DFT results

PBEsol+DMFT predicts that orthorhombic CuBa2O3 in Immm, No. 71 has a largest lasting moment of a d shell in the paramagnet of 0.053 μB and a largest instantaneous moment of a d shell of 0.689 μB.
HSE06 gives cubic CmPd3(111) surface in Pm-3m, No. 221 (thickness t = 7.1 Å) (remark: not the ground state) a density of states within about 0.2 eV of the Fermi level of 0.223 states/eV per atom, a spin polarisation near the Fermi level of 16.09 % and a largest spin moment on one atom of 6.835 μB.
GFN1-xTB (tight binding) gives a Vac_Mo^0 center in Chevrel-phase SnMo6Se8 (30 atoms per supercell) a density of states within about 0.4 eV of the Fermi level of 0.835 states/eV per atom.
r2SCAN gives Cr2Co3Ni3 in Fmmm (remark: doubtful) a highest zone-centre vibration of the computed cell of 317.8 cm⁻¹, a Poisson's ratio (Hill average) of 0.254, a longitudinal speed of sound in a polycrystal of 5.766 km/s, a transverse speed of sound in a polycrystal of 3.313 km/s and an elastic Debye temperature of 494.8 K.
TASK predicts that a Vac_Br^0 center in monoclinic HgC4N2H4Br2 in C2/m, No. 12 (26 atoms per supercell) has a net spin moment of the cell of 1.001 μB and a largest spin moment on one atom of 0.401 μB.
PET-OMat-S (machine-learned potential) predicts that an In_Pb center (site 1 of 6) in trigonal Pb6SSe2Te3 in P3m1, No. 156 (substituted fraction x = 1/18) has a substitution energy of 0.45 eV.
r2SCAN gives Pt2Sn3 in R-3c a density of states within about 0.4 eV of the Fermi level of 0.391 states/eV per atom.
r2SCAN+D4 gives a Hg_Cd center (site 1 of 2) in monoclinic Zn3Cd2MgO6 in Pm, No. 6 (substituted fraction x = 1/4) a substitution energy of 1.88 eV.
SCAN+rVV10 predicts that the (110) surface of Zn2SnO4 in Cmmm (14.4 Å film) (remark: doubtful: it includes the strain energy of another functional's geometry) has a surface energy of 0.73 J/m².
HSE06 gives orthorhombic ordered Ga0.25Al0.75Sb0.5As0.5 in Amm2, No. 38 a hole mass (harmonic mean over directions) of 0.186 m_e, a shear modulus (Hill average) of 38.28 GPa, a Young's modulus (Hill average) of 95.69 GPa, a Poisson's ratio (Hill average) of 0.250, a Vickers hardness (empirical estimate) of 5.780 GPa and a longitudinal speed of sound in a polycrystal of 5.140 km/s.
r2SCAN gives a Sb_Pd^0 center (site 4 of 5) in tetragonal CuPd12Sb3 in P4/mmm, No. 123 (32 atoms per supercell) a mean outward shift of the defect site's first shell of neighbours of 0.037 Å and a largest shift of a host atom of 0.378 Å.
MS-B86bl gives the (001) surface of Nb2Mo in I4/mmm (19.4 Å film) a density of states within about 0.2 eV of the Fermi level of 0.991 states/eV per atom.
PBEsol gives hexagonal NiZrGe in P63mc, No. 186 a density of states within about 0.2 eV of the Fermi level of 0.268 states/eV per atom, a shear modulus (Hill average) of 90.63 GPa, a Young's modulus (Hill average) of 227.9 GPa, an elastic constant C11 of 283.1 GPa, an elastic constant C12 of 117.1 GPa and an elastic constant C13 of 96.56 GPa.
r2SCAN predicts that tetragonal Sn2Ag2La(100) surface in I4/mmm, No. 139 (thickness t = 4.5 Å) has a calculated band gap of 0.00 eV.
r2SCAN predicts that a neutral Mg vacancy in MgZn2O3 in Pmn21 (48-atom cell, from the pure elements) has a formation energy of 8.82 eV.
SCAN+rVV10 gives zircon lutetium orthovanadate a volume of 12.6 Å³ per atom. Experimentally, LuVO4 (I41/amd) has a volume of 12.80 Å³/atom (298 K, diffraction).
r2SCAN+rVV10 predicts that orthorhombic CoZrSi(010) surface in Pnma, No. 62 (thickness t = 7.6 Å) has a density of states within about 0.2 eV of the Fermi level of 0.782 states/eV per atom.
TASK gives a Hg_Cd center (site 3 of 4) in orthorhombic ordered Cd0.875Zn0.125S in Imm2, No. 44 (substituted fraction x = 1/14) a calculated widest gap near the Fermi level of 1.020 eV and a calculated gap between filled and empty levels of 1.020 eV.
r2SCAN predicts that rhombohedral Ga2Mg2Ca2Sr(11-20) surface in R-3m, No. 166 (thickness t = 7.3 Å) has a density of states within about 0.2 eV of the Fermi level of 0.877 states/eV per atom.
PBEsol gives a neutral Al vacancy (site 1 of 2) in ScGa3Al2N6 in R3 (48-atom cell) a net spin moment of the cell of 3 μB and a largest spin moment on one atom of 0.443 μB.
r2SCAN predicts that a Vac_Y^0 center in tetragonal Ga4PdPt3Y2 in P-4m2, No. 115 (30 atoms per supercell) has a mean outward shift of the defect site's first shell of neighbours of -0.008 Å and a largest shift of a host atom of 0.079 Å.
HSE06 gives a Vac_Hf^0 center (site 4 of 6) in monoclinic TiHf6C5N2 in Cm, No. 8 (42-atom cell, μi = μi(pure element)) (remark: doubtful: it includes the strain energy of another functional's geometry) a formation energy of 9.63 eV.
r2SCAN predicts that tetragonal FeMnBaP2(100) surface in I-4m2, No. 119 (thickness t = 3.8 Å) has a mean distance to the nearest neighbour of 2.449 Å, a distance between the film's outermost nuclei of 4.473 Å and a shortest distance between two atoms of 2.205 Å.
mBEEF gives a (100) thin film of GaAg2Y8 (thickness ≈ 8 Å, indices referred to the ordered cell, Cd substituted for the outermost Ag) a density of states within about 0.2 eV of the Fermi level of 1.250 states/eV per atom.
r2SCAN predicts that monoclinic Cd6Se5Te in Pm, No. 6 has a lattice constant a of 7.599 Å, a lattice constant b of 4.393 Å and a lattice constant c of 10.75 Å.
PBEsol predicts that V substituting for La in La2Cu2O5 in Pbam (1 in 8) has a density of states within about 0.4 eV of the Fermi level of 0.280 states/eV per atom.
r2SCAN predicts that rhombohedral In4ZnP4S(11-20) surface in R3m, No. 160 (thickness t = 4.1 Å) has an electron affinity of 3.58 eV.
LDA predicts that rock-salt indium monoselenide(001) surface in Fm-3m, No. 225 (thickness t = 11.6 Å) has a work function of 4.58 eV. Experimentally, InSe (R3m) has a work function of 4.5 eV ((001) face, XPS secondary-electron cutoff).
r2SCAN gives Nb3AlC2N2 in P3m1 a lattice constant a of 3.264 Å and a lattice constant c of 11.26 Å.
AM05 gives orthorhombic ordered WMo2Al0.5Ga0.5 in Pmmm, No. 47 (remark: doubtful: it includes the strain energy of another functional's geometry) an energy of mixing from WMo2Al and WMo2Ga in the P42/mmc structure of -0.447 meV/atom.
vdW-DF-C09 gives monoclinic Ag2Pd3Pt(100) surface in P21/m, No. 11 (thickness t = 7.9 Å) a work function of 5.26 eV.
r2SCAN gives a Fe_Co center (site 1 of 2) in orthorhombic Co2Y5Si in Fmmm, No. 69 (substituted fraction x = 1/8) a mean distance from the doped site to its nearest neighbour of 2.246 Å.